Calculated properties

Mo2S3Se (P21/m)
functional: HSE
calculated direct gap E_g,dir: 1.887 eV

TiSiC2 (P6_3mc, No. 186)
functional: PET-OMat-S+D3(BJ) (machine-learned potential)
volume per atom: 12 Å³ per atom

stannic oxide (SnO2) (P6_222, No. 180)
functional: RPBE
enthalpy of formation: -1.0 eV per atom
experimental value: SnO2 (tetragonal, P42/mnm): formation enthalpy = -577.63 kJ/mol (298 K)

Pt5Ca (P6/mmm, No. 191)
functional: GGA-PBE
volume per atom: 19 Å³ per atom

WVMo2O8 (Pmmm)
functional: SevenNet-0 (machine-learned potential)
remark: doubtful: it relaxed to a cell whose proportions differ from the given one's by over 8%
volume per atom: 12 Å³ per atom

ordered Sn0.5Si0.5C (P-4m2, No. 115), -3% (110) biaxial strain
functional: GGA-PBEsol
volume per atom: 12 Å³ per atom

Ba3In2O5Cl2 (I4/mmm)
functional: HSE06+D3(BJ)-ATM
calculated direct gap E_g,dir: 4.041 eV

CaCu5-type Ni5Th
functional: GGA-PBEsol
D(E) averaged from about 0.2 eV below to about 0.2 eV above E_F: 1.071 states/eV per atom
spin polarization near the Fermi level: -23.84 %
maximum spin magnetic moment on a single atom: 0.258 μ_B

β-tin silicon
functional: GGA-PBE
remark: without LO-TO splitting
highest optical phonon frequency at Γ: 333 cm⁻¹
experimental value: Si (diamond, Fd-3m): highest zone-centre phonon = 519.5 cm⁻¹ (Raman)

w-boron nitride, +2% (11-20) biaxial strain, out-of-plane dimension fixed
functional: PET-OMat-S (machine-learned potential)
energy relative to the unstrained structure: 14.11 meV per atom
⟨σ_∥⟩ (tension positive): 18.18 GPa

TaTi (Cmmm, No. 65), -0.8% uniaxial deformation along [100]
functional: GGA-PBEsol
volume per atom: 17 Å³ per atom

BaSrHf2O6 (Fm-3m)
functional: r²SCAN
volume per atom: 14 Å³ per atom

InNbErC (P6_3mc, No. 186)
functional: GGA-PBE
volume per atom: 19 Å³ per atom

ordered Mg0.5Cd0.25Zn0.25O (P4mm, No. 99)
functional: LDA
remark: doubtful: it includes the strain energy of another functional's geometry
enthalpy of formation: -2.1 eV per atom

VCo2Pd (R-3m)
functional: GGA-PBE
volume per atom: 12 Å³ per atom

ZrGeSiO6 (P2, No. 3)
functional: rigid-ion Morse (force field)
remark: without LO-TO splitting
highest optical phonon frequency at Γ: 1073 cm⁻¹

SnZrHfSe6, free-standing 2D crystal, biaxial strain ε_∥ = +1.5%
functional: LDA
calculated direct gap E_g,dir: 0.872 eV

zirconium mononitride (ZrN) (Fm-3m, No. 225), with the lattice vectors of TiN
functional: r²SCAN
mean nearest-neighbor separation: 2.120 Å
average of the 6 shortest interatomic distances from the Zr site: 2.120 Å

NaGa3Al (P6/mmm)
functional: PET-MAD-S 1.6 (machine-learned potential)
elastic tensor component C44: 7.63 GPa
Voigt-Reuss-Hill Poisson ratio ν_VRH: 0.385
longitudinal acoustic velocity (polycrystalline average): 3.711 km/s
v_t (polycrystal): 1.604 km/s
Debye temperature from elastic constants: 200.6 K

iron(II) chloride (FeCl2) (C2/m, No. 12), with the lattice vectors of MnCl2
functional: HSEsol
total magnetic moment per atom: 0.0 Bohr magnetons per atom
experimental value: unstrained FeCl2 (R-3m): saturation moment per atom = 1.467 μB (single crystal, in a saturating field, 4.2 K, saturation magnetisation above the metamagnetic transition)

MoOS (F-43m, No. 216), +5.4% [001]/[110] shear strain
functional: GGA-PBEsol
remark: without LO-TO splitting
highest optical phonon frequency at Γ: 431 cm⁻¹

ordered ZrBr2.5Cl1.5 (P1, No. 1), +1.2% (010) biaxial strain
functional: PBE+D3(BJ)
unit-cell parameter a: 6.445 Å
b lattice parameter: 6.491 Å
length of lattice vector c: 7.855 Å
density ρ: 3.639 g/cm³
mean nearest-neighbor separation: 2.493 Å
minimum first-shell coordination distance d_min of Cl: 2.332 Å

ordered BaZr0.5Ti0.5O3 (P4/mmm, No. 123), +2% [001] uniaxial strain, lateral dimensions fixed
functional: HSE
calculated band gap E_g: 3.6 eV
experimental value: unstrained BaZr0.5Ti0.5O3 (alloy, Pm-3m): band gap = 3.3 eV (diffuse reflectance)

orthorhombic lanthanum indate (Pnma, No. 62), -1% (001) biaxial strain
functional: GGA-PBE
energy relative to the unstrained structure: 2.050 meV per atom
⟨σ_∥⟩ (tension positive): -2.104 GPa

ordered Mg0.5Zn0.5O (R3m, No. 160)
functional: r2SCAN+D3(BJ)
calculated band gap E_g: 2.0 eV
experimental value: Mg0.5Zn0.5O (alloy): band gap = 4.5 eV (film)

NbTiPb2O6 (P4/mmm, No. 123)
functional: GGA-PBEsol
unit-cell parameter a: 3.984 Å
length of lattice vector c: 7.962 Å
density ρ: 8.554 g/cm³
mean nearest-neighbor separation: 2.131 Å

Cr3VSi4 (R3, No. 146), +2.4% (0001) biaxial strain
functional: LDA
volume per atom: 12 Å³ per atom

AgW2 (Fmmm, No. 69), -0.75% uniaxial deformation along [100]
functional: GGA-PBE
unit-cell parameter a: 3.172 Å
b lattice parameter: 4.437 Å
length of lattice vector c: 14.14 Å
density ρ: 15.87 g/cm³
mean nearest-neighbor separation: 2.722 Å
minimum first-shell coordination distance d_min of W: 2.719 Å

ZrSiC2 (P3m1, No. 156)
functional: r²SCAN
enthalpy of formation: -0.2 eV per atom

ordered ZnS0.375Se0.375Te0.25 (P3m1, No. 156)
functional: GGA-PBE
enthalpy of formation: -0.6 eV per atom

Al2YBSb4 (P3m1, No. 156)
functional: GGA-PBE
enthalpy of formation: 0.1 eV per atom

GaBiN2 (P3m1, No. 156)
functional: SevenNet-0 (machine-learned potential)
volume per atom: 16 Å³ per atom